| crystal | space group | observed | method | remark | calculated band-gap energy [eV] |
|---|---|---|---|---|---|
| AlLiSiO<sub>4</sub> | I2<sub>1</sub>2<sub>1</sub>2<sub>1</sub>, No. 24 | - | HSE06 hybrid DFT | - | 6.9 |
| VMnMgSe<sub>3</sub> | P3m1, No. 156 | - | r2SCAN+rVV10 | - | 1.1 |
| SrDyRh2 | Fm-3m | - | DFT (PBE) | 4f levels left out | 0.0 |
| TlRbTe<sub>2</sub> | I-4, No. 82 | - | HSE06 hybrid DFT | - | 0.7 |
| SnZnLi<sub>2</sub>Se<sub>4</sub> | Pc, No. 7 | band gap = 1.87 eV (monoclinic) | HSE06 hybrid DFT | - | 2.6 |
| SnZrBa<sub>2</sub>O<sub>6</sub> | P4/mmm, No. 123 | BaZr0.5Sn0.5O3 (alloy, Pm-3m): band gap = 4.2 eV (UV-vis diffuse reflectance at room temperature) | HSE06 hybrid DFT | - | 3.9 |
| CrScN<sub>2</sub> | R-3m, No. 166 | - | r2SCAN+rVV10 | - | 1.4 |
| CsTl4AlS4 | I-4 | - | HSE06 hybrid DFT | - | 2.6 |
| manganese(II) carbodiimide | P6<sub>3</sub>/mmc, No. 194 | MnCN2 (R-3m): band gap = 3.4 eV (powder, 295 K, N K-edge X-ray emission and absorption) | r2SCAN meta-GGA | - | 1.9 |
| Mo<sub>3</sub>KS<sub>3</sub> | P6<sub>3</sub>/m, No. 176 | - | HSEsol | - | 0.0 |
| PdAg<sub>2</sub>F<sub>6</sub> | P-31m, No. 162 | - | HSE06 hybrid DFT | - | 2.3 |
| YCu2Si2 | I4/mmm | - | DFT (PBE) | - | 0.0 |